crystal; symmetry; case; method; remark; highest optical phonon frequency at Γ [cm⁻¹]; expt.
CdPb; P-6m2, No. 187; -; DFT-PBEsol; without LO-TO splitting; 101; -
Fe2CTe; Pmc2_1, No. 26; -; PET-OMat-S (machine-learned potential); without LO-TO splitting; 585; -
Hf3AlC2 MAX phase; -; -; MACE-MPA-0 (machine-learned potential); without LO-TO splitting; 576; -
GeC; P-6m2; -; DFT (LDA); without LO-TO splitting; 879; -
Mg2CdZnSe4; P4mm, No. 99; -; DFT-PBEsol; without LO-TO splitting; 245; -
HfSeS; P-3m1, No. 164; +1.5% (0001) biaxial strain; PBE+D3(BJ); without LO-TO splitting; 312; -
BiSbSeTe2; -; freestanding sheet, uniaxial strain ε_yy = +3.2%, y in-plane and ⊥ shortest lattice vector; DFT-PBE; without LO-TO splitting; 168; -
cubic Laves phase LaNi2; -; +1% (111) biaxial strain; MACE-MPA-0 (machine-learned potential); without LO-TO splitting; 191; -
TiAg; Pm-3m, No. 221; -; MACE-MPA-0 (machine-learned potential); without LO-TO splitting; 167; -
Mg4Zn3O7; Imm2, No. 44; -; MACE-MPA-0+D3(BJ) (machine-learned potential); without LO-TO splitting; 573; -
KLiTa2O6; Cmmm; -; DFT-PBE; without LO-TO splitting; 891; -
GeZrN2; P-6m2, No. 187; -; DFT-PBE; without LO-TO splitting; 550; -
SrCaAsBr; Pmm2, No. 25; same cell size and shape as SrCaAsI; DFT-PBEsol; without LO-TO splitting; 217; -
MgAl2SiO6; P-6m2; -; DFT-PBE; without LO-TO splitting; 942; -
CsKPtF6; F-43m, No. 216; -; PET-OMAD-S+D3(BJ) (machine-learned potential); without LO-TO splitting; 573; -
TlInS2-III; -; -1% (11-20) biaxial strain; DFT-PBEsol; without LO-TO splitting; 280; -
InBN2; R3m, No. 160; -; PET-OMat-S (machine-learned potential); without LO-TO splitting; 1217; -
ordered Cd0.8Zn0.2Se; Imm2, No. 44; -; PET-MAD-S 1.6 (machine-learned potential); without LO-TO splitting; 208; -
β-SnTe; -; +1% (001) biaxial strain; DFT (LDA); without LO-TO splitting; 28; unstrained SnTe (rock salt, Fm-3m): zone-centre TO phonon 3.2 meV (4 K)
ordered Zr0.5Ti0.5S2; P-3m1, No. 164; +2.4% (0001) biaxial strain; DFT (LDA); without LO-TO splitting; 356; -
Pb2NbRuO6; P4/mmm, No. 123; -; DFT-PBE; without LO-TO splitting; 692; -
ordered Ge0.5Si0.5O2; F-43m, No. 216; -; DFT-PBE; without LO-TO splitting; 1125; -
ordered AlP0.25Sb0.75; Pmm2, No. 25; +2% (001) biaxial strain, out-of-plane dimension fixed; PET-OMat-S (machine-learned potential); without LO-TO splitting; 366; -
Mo3InTe3; P6_3/m, No. 176; ε = +2% along [11-20], all other strain components zero; DFT-PBE; without LO-TO splitting; 268; -
SiSSe; P3m1, No. 156; +2.25% [1-100]/[0001] shear strain; r²SCAN+D3(BJ)-ATM; without LO-TO splitting; 524; -
Ta2MoN3; P-6, No. 174; -; PET-OMat-S (machine-learned potential); without LO-TO splitting; 661; -
Sc2H3P3O9; P6_3/m, No. 176; +2.4% (0001) biaxial strain; SevenNet-0 (machine-learned potential); without LO-TO splitting; 2314; -
wurtzite GaAs; P63mc; at 1 GPa; DFT-PBE; without LO-TO splitting; 263; GaAs (P63mc): highest zone-centre phonon 267 cm⁻¹ (nanostructure, Raman scattering at room temperature)
ordered In0.5Al0.5Sb; P-4m2, No. 115; -; DFT-PBE; without LO-TO splitting; 303; -
GaSb-I; -; -; PBEsol+D3(BJ); without LO-TO splitting; 233; highest zone-centre phonon 225.6 cm⁻¹ (zinc blende, Raman scattering)
Cd2HgS2Se; Cm, No. 8; -; MACE-MPA-0 (machine-learned potential); without LO-TO splitting; 254; -
B2 TiRu; Pm-3m, No. 221; at 1.5 GPa; DFT-PBE; without LO-TO splitting; 222; -